Simulation summary

| Crystal | Space group | Case | lab value | Functional | Remark | Calculated band gap [eV] |
|---|---|---|---|---|---|---|
| ZrMo5Ge2 | P-4m2 | - | - | PBEsol | - | 0.00 |
| LaPdMnGe2 | #119 | under 5 GPa pressure | - | BEEF-vdW | - | 0.00 |
| chalcopyrite ZnSnP2 | I-42d | -1.5% uniaxial strain along [110] | unstrained ZnSnP2 (chalcopyrite, I-42d): band gap 1.66 eV (at Γ) | HISS+SOC | - | 2.01 |
| TaNbCr4 | I-4m2 | - | - | MS-PBEl | - | 0.00 |
| TaVMoRu | P4mm | - | - | HSE06 | - | 0.00 |
| ilmenite-type ZnSiO3 | R-3 | - | - | HSEsol | - | 5.86 |
| SiO2 | Cc | +1.6% biaxial strain in the (010) plane | unstrained SiO2 (phase not stated): band gap 9.0 eV (300 K) | HISS | - | 8.40 |
| Li4AgAu3S4 | #12 | - | - | HSE06 | - | 2.17 |
| skippenite (Bi2Se2Te) | #166 | - | Bi2Se2Te (alloy, R-3m): band gap 0.25 eV (ARPES at 10-80 K) | HSE06+D3(BJ) | - | 1.06 |
| Ba2In2O5 | P4/mmm | on the lattice of Ba2Sc2O5 | Ba2In2O5 (Ima2): optical gap 2.94 eV (at an unstated temperature, by diffuse reflectance spectroscopy, on a polycrystal) | HSE06 | - | 1.55 |
| CsCu3O2 | P-3m1 | - | - | RS-DDH | - | 3.27 |
| AgCuF6 | #149 | - | - | r²SCAN | doubtful | 0.75 |
| HgO | #160 | lattice fixed to that of CdO | unstrained HgO (Pnma): band gap 2.19 eV (photoconductivity) | rVV10 | - | 0.00 |
| Ca3Al2As4 | #15 | - | - | GW (G₀W₀@r²SCAN) | - | 2.00 |
| Sr2Rh3Al | R-3m | - | - | HSE06 | - | 0.00 |
| WZr2S3Se3 | #156 | - | - | rVV10 | - | 0.00 |